Calculated properties

At the DFT-LDA level, BaFeO3 (space group P6_3/mmc) ([1-100]–[11-20] shear strain: +6.75%) shows a density of states within about 0.2 eV of the Fermi level of 0.308 states/eV per atom, a spin polarisation near the Fermi level of -99.14 % and a largest spin moment on one atom of 1.668 μB.

At the HSE06@PBE level, BaFBr (space group F-43m) (at 4 GPa) shows a calculated smallest direct gap of 7.578 eV. As measured, BaFBr (P4/nmm) at ambient pressure has an optical gap of 7.6 eV (excitation spectrum threshold).

At the DFT (PBEsol) level, TiVGe2Si2 (space group F222) ([001]–[100] shear strain: +3.38%) shows a calculated band gap of 0.0 eV.

At the GFN1-xTB (tight binding) level, rutile TiO2 (space group P4_2/mnm) shows an energy relative to the P6422 structure of -120.0 meV/atom.

At the GFN1-xTB (tight binding) level, zinc blende SiGe (+2% axial strain along [111] at fixed cross-section) shows a hole mass (harmonic mean over directions) of 0.208 m_e, an energy relative to the unstrained cell of 3.800 meV/atom and a uniaxial stress, positive in tension of 2.622 GPa.

At the PBE+U level, NaFeTiF6 (space group P321) shows a lattice constant a of 9.212 Å and a lattice constant c of 4.754 Å.

At the r²SCANh level, Hg4SSe3 (space group P3m1) (remark: doubtful: the k-mesh, or the interpolation on it, may be too coarse) shows a calculated smallest direct gap of 0.251 eV.

At the DFT (PBEsol) level, a two-dimensional (2D) nanosheet of SnO (remark: doubtful: it includes the strain energy of another functional's geometry) shows a formation energy of -1.3 eV/atom.

According to DFT-LDA, Hf2CN (space group R-3m) has a formation energy of -1.7 eV/atom.

According to PET-OMat-S+D3(BJ) (machine-learned potential), Ga2Te5 (space group I4/m) has an elastic constant C44 of 19.91 GPa, a Poisson's ratio (Hill average) of 0.181, a longitudinal speed of sound in a polycrystal of 2.882 km/s, a transverse speed of sound in a polycrystal of 1.798 km/s and an elastic Debye temperature of 189.2 K.

According to DFT (PBEsol), HgZn2S2Se (space group Imm2) has a formation energy of -0.6 eV/atom.

At the DFT (PBE) level, YScGaN3 (space group Imm2) (lattice parameters set to YScInN3 values) shows a calculated smallest direct gap of 1.189 eV.

At the LAK level, BaCaTi2O6 (space group P4/mmm) (lattice parameters set to BaCaHf2O6 values) (remark: doubtful) shows an electron effective mass of 0.75 m_e.

At the r2SCAN meta-GGA level, LuAgAs4O12 (space group P-1) (remark: doubtful: it includes the strain energy of another functional's geometry) shows a formation energy of -1.5 eV/atom.

At the DFT-LDA level, PbLa2HfO6 (space group P2_1/c) shows a volume of 15 Å³/atom.

At the DFT (PBEsol) level, ZB InP (+2.4% [001] uniaxial strain) shows a volume of 26 Å³/atom. In experiments on unstrained InP (F-43m), the volume is 25.27 Å³/atom (diffraction).

At the PBE+U level, MnCoCr4O8 (space group F-43m) shows a largest spin moment on one atom of 4.550 μB.

At the DFT (PBE) level, Ti2N2O (space group Cmc2_1) ([100]–[001] shear strain: +3.6%) (remark: doubtful) shows a hole mass (harmonic mean over directions) of 1.847 m_e.

At the DFT (PBEsol) level, BaSrHfTiO6 (space group F-43m) (-2.25% biaxial strain in the (001) plane) (remark: without LO-TO splitting) shows a highest zone-center phonon of 874 cm-1.

According to HSE06@PBE, Si2GeO6 (space group C222) (+2% biaxial strain in the (001) plane) has a calculated smallest direct gap of 6.764 eV.

At the DFT-LDA level, PtNi3Si4 (space group R3) shows a formation energy of -0.4 eV/atom.

According to PBE+D3(BJ), InAl3N4 (space group P3m1) has an electron effective mass of 0.30 m_e.

According to r2SCAN meta-GGA, calcite-type SrCO3 (space group R-3c) (-3% uniaxial strain along [1-100]) (remark: doubtful) has a hole mass (harmonic mean over directions) of 2.558 m_e.

At the PBE+D3(BJ) level, WMoS2Se2 (space group Pm) (-1.5% biaxial strain in the (001) plane) shows a longest distance from W to its first shell of neighbours of 2.526 Å and a strain normal to the (001) plane of 0.821 %.

According to PET-OMat-S (machine-learned potential), NaLiH2S2 (space group Pccm) has a formation energy of -0.7 eV/atom.

At the r2SCAN meta-GGA level, MgSn2CdS4 (space group Cmmm) (6 GPa) shows a density of states within about 0.2 eV of the Fermi level of 0.134 states/eV per atom.

According to r²SCAN+D3(BJ)-ATM, SrCaTi2O6 (space group I-42m) (-3.6% biaxial strain in the (001) plane, other dimensions held) (remark: without LO-TO splitting) has a highest zone-center phonon of 909 cm-1.

At the r2SCAN meta-GGA level, SrAl2ZrO6 (space group P4/mmm) (8 GPa) shows a lattice constant a of 3.643 Å, a lattice constant c of 7.289 Å, a density of 5.644 g/cm³, a mean distance to the nearest neighbour of 1.959 Å, a shortest distance from Al to its first shell of neighbours of 1.805 Å and a longest distance from Al to its first shell of neighbours of 1.840 Å.

According to DFT (PBE), Ba3Ti2SnO9 (space group Cmmm) (under biaxial strain of -2% in the (001) plane) (remark: doubtful) has an electron effective mass of 1.54 m_e.

According to DFT-LDA, Pb2CuZnO4 (space group P4/mmm) has a density of states within about 0.2 eV of the Fermi level of 0.110 states/eV per atom.

At the DFT-LDA level, GaAlNAs (space group P3m1) (-3% biaxial strain in the (0001) plane, other dimensions held) (remark: doubtful) shows a density of states at the Fermi level of 0.149 states/eV per atom.

At the optB88-vdW level, normal spinel Mg2TiO4 shows a volume of 11 Å³/atom.